Computed values

At the DFT-LDA level, Hf2SiN4 (Pm) shows a calculated density of 7.527 g/cc, an average nearest-neighbor distance of 1.871 Å, a length of lattice vector a of 8.068 Å, a length of lattice vector b of 3.254 Å, a c of 8.240 Å and a conventional unit-cell parameter β of 115.9 degrees.

According to revPBE, cubic TiTaRu2 (Fm-3m, No. 225) (under 12 GPa pressure) has an average volume per atom of 14.9 Å³/atom.

According to DFT (r2SCAN), tetragonal WRu (P4/mmm, No. 123) has an electronic DOS in a window of about ±0.2 eV centered on the Fermi energy of 0.936 states/eV per atom and a mean magnitude of the group velocity on the Fermi surface of 6.181 10⁵ m/s.

At the DFT (PBE) level, ilmenite-type ZnTiO3 (R-3) (+0.8% uniaxial strain along [11-20]) shows an average volume per atom of 10.7 Å³/atom.

At the DFT (PBE) level, wurtzite beryllium telluride shows an average volume per atom of 22.8 Å³/atom.

At the PBE+D3(BJ) level, monoclinic ScTaCl8 (P2, No. 3) (remark: without LO-TO splitting) shows a highest optical phonon frequency at Γ of 406 cm^-1.

According to r2SCAN+D3(BJ), monoclinic WMoS4 (Cm, No. 8) has a shortest Mo–neighbor distance in the first coordination shell of 2.399 Å and a distance from molybdenum to the furthest atom in its first coordination sphere of 2.410 Å.

At the PET-MAD-S 1.6 (machine-learned potential) level, monoclinic Al6P2As3Sb (Cm, No. 8) (+1.6% [001] uniaxial strain) shows an average volume per atom of 23.4 Å³/atom.

According to PW91, CdSnAsBi (R3m) (remark: doubtful: it includes the strain energy of another functional's geometry) has a formation energy per atom of -0.03 eV atom⁻¹.

At the DFT (PBEsol) level, orthorhombic CsNbWO6 (Imma, No. 74) (under biaxial strain of +3% in the (100) plane) (remark: doubtful) shows a reciprocal of the direction-averaged inverse hole effective mass of 1.668 mₑ.

According to PET-OMat-S (machine-learned potential), monoclinic Ag3Cu2NiSn2 (Pm, No. 6) (-2.25% biaxial strain parallel to (001), zero out-of-plane strain) has an energy difference ΔE with respect to the unstrained lattice of 11.45 meV per atom and an average in-plane stress (σxx + σyy)/2 (tensile > 0) of -5.224 GPa.

According to GLLB-SC, trigonal GaAlN2 (P3m1, No. 156) has a CBM effective mass of 0.27 mₑ.

According to DFT (PBE), tetragonal RuFe2Pd (P4/mmm, No. 123) (under 6 GPa pressure) (remark: doubtful) has a magnetic moment of 0.00 μB/atom.

According to optB86b-vdW, orthorhombic CoMnCSe (Pmn21, No. 31) has a magnetic moment of 0.48 μB/atom.

Experiment gives Cu (Fm-3m) a volume of 11.60 Å³/atom (diffraction). According to CHGNet 0.3.0 (machine-learned potential), dhcp copper has an average volume per atom of 11.8 Å³/atom.

In the lab, ZrSSe (P-3m1) shows a band gap of 1.46 eV (single crystal, n-type, approximate). At the HSE06@PBE level, orthorhombic ZrSSe (I212121, No. 24) shows a theoretical Eg of 2.80 eV.

At the WC level, tetragonal RbAgO (I4/mmm, No. 139) (remark: doubtful) shows a reciprocal of the direction-averaged inverse hole effective mass of 3.691 mₑ.

According to DFT-LDA, LuScSi2O7 (C2/c) has a CBM effective mass of 2.59 mₑ.

At the DFT (PBE) level, TiHfCN (P4/mmm) (-1.6% uniaxial strain along [001]) shows an average volume per atom of 11.1 Å³/atom.

According to rigid-ion Morse (force field), orthorhombic SnGeSi2O8 (Imm2, No. 44) has an average volume per atom of 9.5 Å³/atom.

According to DFT (PBEsol), Co3NiSi8 (Pmmm) has a length of lattice vector a of 3.761 Å, a length of lattice vector b of 5.324 Å, a c of 7.530 Å, a calculated density of 5.068 g/cc and an average nearest-neighbor distance of 2.293 Å.

At the DFT (r2SCAN) level, α-titanium (P63/mmc, No. 194) (applied [0001]–[1-100] shear of +1.8%) shows a lowest q = 0 optical phonon frequency ν_opt (minus sign if imaginary) of 147.5 cm^-1.

Experiment gives unstrained BaMn2As2 (tetragonal ThCr2Si2-type, I4/mmm) a = 4.169, c = 13.473 Å (single crystal, 293 K, single-crystal x-ray diffraction). According to DFT (PBEsol), tetragonal barium manganese arsenide (I4/mmm, No. 139) (under biaxial strain of -0.5% in the (001) plane) has a length of lattice vector a of 3.990 Å, a c of 13.08 Å, a calculated density of 6.330 g/cc, an average nearest-neighbor distance of 2.632 Å, a shortest Mn–neighbor distance in the first coordination shell of 2.446 Å and a distance from manganese to the furthest atom in its first coordination sphere of 2.446 Å.

According to DFT (r2SCAN), monoclinic Ba2AsVO6 (Pm, No. 6) (in the unit cell of Ba2SbVO6) has a density of states at the Fermi level of 0.157 states/eV per atom and a spin polarisation near the Fermi level of 70.11 %.